{"formula": "MgZn₂P₂", "sg": "P4₂/nmc", "xc": "LAK", "theoretical least direct gap [eV]": 1.77}
{"formula": "FeVSbO₆", "sg": "P4₂nm", "xc": "r²SCAN+U", "theoretical least direct gap [eV]": 1.66}
{"formula": "Cu₂ZnGeS₄ (copper zinc germanium sulfide)", "sg": "P-42c", "xc": "hybrid DFT (HSE06)", "theoretical least direct gap [eV]": 1.29, "lab value": "Cu2ZnGeS4 (Pmn21): smallest direct gap 2.38 eV (300 K, electrolyte electroreflectance)"}
{"formula": "LuO(OH) (lutetium oxyhydroxide)", "sg": "Pnma", "xc": "r²SCANh", "theoretical least direct gap [eV]": 5.83, "density [g/cm³]": 7.62, "energy above competing phases [meV/atom]": 19}
{"formula": "LiCrTiO₄ (lithium chromium titanate)", "sg": "Imma", "xc": "r²SCAN+U", "theoretical least direct gap [eV]": 2.41}
{"formula": "Al(SO₄)F", "sg": "P2₁2₁2₁", "xc": "hybrid DFT (HSE06)", "theoretical least direct gap [eV]": 8.51, "density [g/cm³]": 2.90, "energy above competing phases [meV/atom]": 9}
{"formula": "Lu₂MgPtO₆", "sg": "P2₁/c", "xc": "hybrid DFT (HSE06)", "theoretical least direct gap [eV]": 4.03}
{"formula": "orthorhombic calcium metagermanate perovskite", "xc": "hybrid DFT (HSE06)", "theoretical least direct gap [eV]": 3.99, "density [g/cm³]": 5.17, "energy above competing phases [meV/atom]": 95, "lab value": "density 5.17 g/cm³ (perovskite)"}
{"formula": "alpha-NaFeO2-type SrHfN₂", "sg": "R-3m", "xc": "r²SCANh", "theoretical least direct gap [eV]": 1.83, "theoretical band gap with spin-orbit coupling [eV]": 1.15, "density [g/cm³]": 8.58, "energy above competing phases [meV/atom]": 14}
{"formula": "BaUO₄ (barium uranate)", "sg": "Pbcm", "xc": "DFT (r2SCAN)", "theoretical least direct gap [eV]": 2.37}
{"formula": "KAu₃S₂", "sg": "P2₁3", "xc": "HSEsol", "theoretical least direct gap [eV]": 3.62, "density [g/cm³]": 6.00, "energy above competing phases [meV/atom]": 11}
{"formula": "TaMoCl₇", "sg": "P4₂/mmc", "xc": "r²SCAN+rVV10", "theoretical least direct gap [eV]": 0.54}